First-principles data

Formula	Symmetry	Case	measured	Method	Result
AgZr$_2$	I4/mmm	(001) face, 12.1 Å thin film	-	DFT (PBEsol)	density of states within about 0.2 eV of the Fermi energy 1.361 states/eV per atom
W3Re	Immm	(010) surface, 6.6 Å film	-	r2SCAN meta-GGA	density of states within about 0.2 eV of the Fermi energy 0.734 states/eV per atom
RuO$_2$	P4$_2$/mnm	(001) face, 7.7 Å thin film	-	r2SCAN+rVV10	density of states within about 0.2 eV of the Fermi energy 0.482 states/eV per atom
Mo	Im$\bar{3}$m	(110) face, 19.8 Å thin film	-	optB88-vdW	density of states within about 0.2 eV of the Fermi energy 0.783 states/eV per atom
WGeSi	C2/m	(100) surface, 8.0 Å film	-	DFT (PBEsol)	density of states within about 0.2 eV of the Fermi energy 0.677 states/eV per atom
FeAl	Pm$\bar{3}$m	-	ordered moment 0 μB (for Fe)	DFT (PBE)	density of states within about 0.2 eV of the Fermi energy 1.056 states/eV per atom; mean Fermi speed 3.210 10⁵ m/s; spin polarization around the Fermi energy -76.43 %; largest atomic spin magnetic moment 0.775 μB
IrNi$_3$	R$\bar{3}$m	(11$\bar{2}$0) face, 7.8 Å thin film	-	optB88-vdW	density of states within about 0.2 eV of the Fermi energy 1.826 states/eV per atom; spin polarization around the Fermi energy -45.29 %; largest atomic spin magnetic moment 0.775 μB
Hf$_2$TiN$_3$	Immm	(001) face, 4.7 Å thin film	-	DFT (PBEsol)	density of states within about 0.2 eV of the Fermi energy 0.735 states/eV per atom
W$_2$MoSi$_6$	C2/m	-	-	DFT (PBE)	density of states within about 0.2 eV of the Fermi energy 0.089 states/eV per atom; G$_{Hill}$ 186.6 GPa; modulus of elasticity (Hill average) 433.7 GPa
TiTaGe$_2$Si$_2$	C2	(100) face, 10.6 Å thin film	-	DFT (PBEsol)	density of states within about 0.2 eV of the Fermi energy 0.499 states/eV per atom
NbSb$_2$	C2/m	(010) face, 7.2 Å thin film	-	DFT (PBEsol)	density of states within about 0.2 eV of the Fermi energy 0.626 states/eV per atom
bcc Fe	Im-3m	(110) surface, 16.0 Å film	-	DFT (PBE)	density of states within about 0.2 eV of the Fermi energy 1.051 states/eV per atom; spin polarization around the Fermi energy 21.48 %; largest atomic spin magnetic moment 2.549 μB